HSEsol run on GdScS3 (gadolinium scandium sulfide) [Pnma, No. 62] finished: calculated E_gap = 2.68 eV; vs measured: band gap 2.1 eV (optical band gap)
RPBE run on cubic Laves phase Rh2Y finished: volume = 18.3 Å^3/atom; vs measured: volume 17.49 Å³/atom (diffraction)
LAK run on AlBr3 (aluminum bromide) [P2_1/c, No. 14] finished: ΔEf = -1.21 eV/atom; vs measured: formation enthalpy -527.2 kJ/mol (298.15 K, evaluated thermochemical table)
B3LYP run on KF (potassium fluoride) [Fm-3m, No. 225] finished: ΔEf = -2.94 eV/atom; vs measured: formation enthalpy -134.46 kcal/mol (rock-salt)
DFT-PBE run on rock-salt FLi finished: frequency of the q = 0 transverse optical mode = 266 1/cm; vs measured: zone-centre TO phonon 306 cm⁻¹ (295 K, main oscillator of two-oscillator fit, infrared reflectivity oscillator fit)
optB88-vdW run on intermetallic LaPdBi [F-43m, No. 216] finished: effective isotropic shear modulus μ = 31.4 GPa, polycrystalline Young's modulus E = 82.4 GPa, isotropic Poisson's ratio = 0.311, elastic constant C11 = 125 GPa, elastic constant C12 = 46.8 GPa, elastic constant C13 = 46.8 GPa; vs measured: Young's modulus 83 GPa (half-Heusler, polycrystal, PEM)
HSEsol run on Bi6Cu3IS10 [Pnma, No. 62] finished: volume = 23.2 Å^3/atom; vs measured: volume 23.98 Å³/atom (296 K, diffraction)
HISS run on Th2Se5 (thorium selenide) [Pbcn, No. 60], single point on the r2SCAN geometry finished: calculated lowest direct bandgap = 1.62 eV